Calculated properties

In2S3 (R-3c) by LDA (VWN) => calculated band gap 0.2 eV; vs experimental value: In2S3 (beta, tetragonal, I41/amd): band gap 2.0 eV (single crystal, optical absorption)
Rb2LuScS4 (P2/m, monoclinic) by DFT (r2SCAN) => static permittivity 12
OsP4 (C222_1, orthorhombic), on the lattice of FeP4 by DFT (r2SCAN) (remark: without LO-TO splitting) => top optical phonon 622 cm-1
Pb4SeS2Te (Cmmm, orthorhombic) by DFT-LDA => energy of formation -0.5 eV/atom
WMoN (P4/nmm, tetragonal), on the lattice of VMoN by DFT (r2SCAN) => lowest optical phonon at the zone centre (negative if imaginary) 117.7 cm⁻¹
chalcopyrite AuInS2 by HSEsol+SOC => calculated band gap 0.2 eV
Cu2AgAu (P2/m, monoclinic), on the lattice of Pd2AgAu by EAM (force field) (remark: without LO-TO splitting) => top optical phonon 175 cm-1
W3S5Se (P3m1, trigonal) by rVV10 => bulk modulus 59 GPa
Al8Cu3Ir (P422) by DFT (PBEsol) (remark: doubtful: the cell and its end members may not have kept one structure) => energy of mixing from Al2Cu and Al2Ir in the I4/mcm structure -4.032 meV/atom
ScCuAl2 (P4/mmm) by hybrid DFT (HSE06) => bulk modulus 91 GPa
Sc2Se3 (R-3c, rhombohedral) by DFT-LDA (remark: doubtful) => mean electron mass 0.97 m_e
IrRh3In4 (Im-3m) by PET-OMAD-S (machine-learned potential) => energy of formation -0.3 eV/atom
PtPdAgIn (Pmmm, orthorhombic) by DFT (r2SCAN) => lattice constant a 3.815 Å, lattice constant b 4.145 Å, lattice constant c 4.206 Å, density 13.09 g/cm³, mean distance to the nearest neighbour 2.817 Å
ScPdAg (Fmm2) by r²SCAN-L => volume 18 Å³/atom
Ba2RuRhGe2 (P-4m2, tetragonal) by PBEsol+SOC => density of states within about 0.2 eV of the Fermi level 0.587 states/eV per atom
Sc2SbTe (P4/mmm, tetragonal) by PET-OMAD-S (machine-learned potential) (remark: without LO-TO splitting) => top optical phonon 230 cm-1